DFT results

ordered PbHf₀.₂₅Zr₀.₂₅Ti₀.₅O₃ (space group Imm2); r2SCAN (remark: doubtful: it includes the strain energy of another functional's geometry); mixing energy relative to Pb₂ZrTiO₆ and Pb₂HfTiO₆ in the Amm2 structure 0.108 meV per atom
Au₃CuSn₄ (space group C2/m); revPBE+D3(BJ); density of states within about 0.2 eV of the Fermi energy 0.327 states/eV per atom
ordered AlP₀.₇₅As₀.₂₅ (space group Cm), neutral vacant As site, 32-atom supercell; PBEsol; cell spin magnetic moment 1 μB; highest spin magnetic moment among all atomic sites 0.052 μB
Ge2CO2 (space group I-4m2), sheet, 2 layers; HSE06@PBE; calculated energy band gap 2.90 eV
diamond-cubic Ge; Tersoff (force field); shear modulus (VRH average) 57.92 GPa; VRH-averaged elastic modulus E 138.5 GPa; elastic modulus C11 138.3 GPa; elastic modulus C12 44.66 GPa; elastic modulus C44 66.78 GPa; Voigt-Reuss-Hill Poisson ratio ν_VRH 0.196; vs observed: shear modulus 52 GPa (300 K), Young's modulus 131.9 GPa (298 K), C11 128.53 GPa (single crystal, 293 K, high purity), C12 48.3 GPa (diamond, 300 K), C44 67.1 GPa (at room temperature, by ultrasonic waves, on a single crystal), Poisson's ratio 0.207 (isotropic average of measured elastic constants)
ordered Sn₀.₅Ge₀.₅O₂ (space group Pmn2₁), (100) face, 9.3-Å-thick slab; PBE; ionisation energy 6.68 eV
HfO2, (101) film, about 9 Å thick; HSE06@PBE; electron affinity (EA) 1.76 eV
NiSbS (space group P2₁3); PBEsol; heat of formation -0.41 eV per atom
CaF2-type CoSi₂, (110) face, 7.6-Å-thick slab; PBE; avg. NN distance rNN 2.309 Å; distance between the top and bottom atomic planes of the slab 5.764 Å; shortest interatomic distance 2.308 Å
TlGaGe2Te2 (space group R3m); LDA; calculated energy band gap 0.00 eV
1T-HfS₂, nanosheet, number of layers: 4; LAK; ionisation energy 6.72 eV
WSTe (space group P-6m2), neutral vacant W site (next to 6 S), 36-atom supercell; r²SCAN+rVV10; average outward displacement of the defect's nearest neighbors 0.195 Å; displacement d_max of the most displaced host atom 0.232 Å
GeSc2Te4 (space group I-4m2); MACE-MPA-0 (machine-learned potential); volume 29.6 Å³ per atom
brownmillerite Ba₂In₂O₅; SevenNet-0 (machine-learned potential); volume 17.7 Å³ per atom; vs observed: volume 16.97 Å³/atom (diffraction)
ordered MgAl₀.₅In₀.₅ (space group P2/m); PBEsol; bulk modulus B 50 GPa
W₂MoC₃ (space group P-6m2), neutral Mo on the W site, 24-atom supercell; r2SCAN; density of states within about 0.4 eV of the Fermi energy 0.170 states/eV per atom